Simulation summary

In the lab, bulk PbS0.5Se0.5 (alloy, Fm-3m) shows a band gap of 0.33 eV (300 K). According to DFT (LDA), the (11-20) surface of Pb2SSe (space group R-3m) (8.5 Å film) has a calculated direct gap Eg,dir of 1.162 eV.

According to DFT (LDA), a (112̄0) slab of trigonal Al₃PAsSb (space group P3m1) (8.2 Å film) has a calculated direct gap Eg,dir of 1.162 eV.

At the PBE+D3(BJ) level, a (112̄0) slab of trigonal Ga₂AlNP₂ (space group P3m1) (5.5 Å film) shows a calculated direct gap Eg,dir of 0.674 eV.

At the HSEsol level, CdHgCl4 (space group C2/m) shows a calculated direct gap Eg,dir of 3.745 eV.

Measurements on bulk Sb2SeTe2 (alloy, R-3m) find a band gap of 0.42 eV (98 K, FTIR). At the DFT-HSE06 level, a sheet of Sb2SeTe2 (space group R3m) (1 layer) shows a calculated direct gap Eg,dir of 1.175 eV.

According to HSEsol, a (001) film of ScN (about 9 Å thick) has a calculated direct gap Eg,dir of 1.006 eV.

At the DFT-HSE06 level, a (0 0 1) slab of scheelite-type rubidium pertechnetate (space group I4₁/a) (13.1 Å film) shows a calculated direct gap Eg,dir of 4.902 eV.

At the DFT-PBEsol level, a (010) film of InAlN2 (about 12 Å thick (on the ordered crystal's own axes), with Y for the outermost In) shows a calculated direct gap Eg,dir of 0.961 eV.

According to r2SCAN+rVV10, a nanosheet of orthorhombic WMoO₆ (space group Pmn2₁) (1 layer) has a calculated direct gap Eg,dir of 2.459 eV.

According to DFT-HSE06, RuSeTe (space group Pmn21) has a calculated direct gap Eg,dir of 1.623 eV.

Experimentally, bulk ZnS (sphalerite, F-43m) has a band gap of 3.7 eV (0 K). At the PBE+D3(BJ) level, a (1 1 0) slab of zinc-blende ZnS (7.6 Å film) shows a calculated direct gap Eg,dir of 2.576 eV.

In experiments on YTaO4 (C2/c), the band gap is 5.0 eV (transmittance). At the DFT-HSE06 level, tetragonal yttrium tantalate (space group I4̄m2) shows a calculated direct gap Eg,dir of 4.439 eV.

Experiment gives bulk YNbO4 (C2/c) a band gap of 4.1 eV (powder, absorption edge and luminescence excitation). According to DFT-r2SCAN, a (0 1 0) slab of monoclinic yttrium niobate (5.5 Å film) has a calculated direct gap Eg,dir of 4.572 eV.

According to HSE06@PBE, a (1 1 0) slab of tetragonal LiAgCl₂ (space group P4/mmm) (10.7 Å film) has a calculated direct gap Eg,dir of 4.356 eV.

According to DFT (LDA), a nanosheet of monoclinic HfSSe (space group P2/m) (3 layers) has a calculated direct gap Eg,dir of 0.590 eV.

According to TPSS, Pb2SnS3 (space group P21/m) has a calculated direct gap Eg,dir of 0.270 eV.

Measurements on bulk ZrO2 (monoclinic, P21/c) find a smallest direct gap of 5.3 eV (electron energy loss spectroscopy). According to HSE06@PBE, the (010) surface of monoclinic ZrO2 (space group P21/c) (10.5 Å film) has a calculated direct gap Eg,dir of 3.517 eV.

In the lab, bulk Si3N4 (cubic spinel, Fd-3m) shows a band gap of 4.8 eV (powder, soft X-ray absorption and emission spectroscopy). According to DFT (LDA), a (0001) slab of beta-silicon nitride (space group P6₃/m) (5.8 Å film) has a calculated direct gap Eg,dir of 2.545 eV.

As measured, bulk GaAs (cubic, F-43m) has a band gap of 1.42 eV (direct). According to PBE0@PBE, the (10-10) surface of wurtzite GaAs (space group P63mc) (13.8 Å film) has a calculated direct gap Eg,dir of 2.120 eV.

As measured, bulk LiNbO3 (R3c) has a smallest direct gap of 4.0 eV (single crystal, 298 K, direct transition). According to HSE06@PBE, a (112̄0) slab of ferroelectric LN (7.7 Å film) has a calculated direct gap Eg,dir of 4.587 eV.

According to HSE06@PBE, a (1 1 1) slab of cubic cesium hexabromoselenate (space group Fm3̄m) (12.3 Å film) has a calculated direct gap Eg,dir of 2.924 eV.

At the DFT-HSE06 level, a (112̄0) slab of hexagonal NaSnN (space group P6₃mc) (10.0 Å film) shows a calculated direct gap Eg,dir of 1.318 eV.

As measured, InGaZnO4 (R-3m) has a band gap of 3.27 eV (powder, optical gap). At the revPBE level, rhombohedral IGZO (space group R3m) shows a calculated direct gap Eg,dir of 1.242 eV.

When bulk MgSe (zinc blende, F-43m) is measured, the band gap is 4.05 eV (300 K). According to HSE06@PBE, a (1 1 0) slab of B3 magnesium selenide (8.4 Å film) has a calculated direct gap Eg,dir of 3.737 eV.

At the DFT-PBE level, ScInGa2O6 (space group P-3m1) shows a calculated direct gap Eg,dir of 2.373 eV.

At the PBE+D3(BJ) level, a nanosheet of monoclinic Bi₂Sb₂STe₅ (space group Pm) (3 layers) shows a calculated direct gap Eg,dir of 0.326 eV.

At the HSE06@PBE level, a (0 0 1) slab of monoclinic YGaO₃ (space group C2/m) (18.1 Å film) shows a calculated direct gap Eg,dir of 3.255 eV.

According to DFT-HSE06, half-Heusler ZrCoBi has a calculated direct gap Eg,dir of 2.428 eV.

According to DFT-PBE, the (010) surface of Y2Sc3N5 (space group Immm) (7.0 Å film) has a calculated direct gap Eg,dir of 0.184 eV.

According to PBE+D3(BJ), the (11-20) surface of CaAgAs (space group P63/mmc) (6.6 Å film) (remark: doubtful: the gap is so narrow that the bands may be crossed or inverted) has a calculated direct gap Eg,dir of 0.077 eV.

At the PBE0@PBE level, a (10-10) film of GaSb (about 8 Å thick, with As for the outermost Sb) shows a calculated direct gap Eg,dir of 2.025 eV.

According to DFT-PBEsol, a (1 0 0) slab of orthorhombic SnSi₃ (space group Pmn2₁) (6.0 Å film, hydrogen-capped) has a calculated direct gap Eg,dir of 1.342 eV.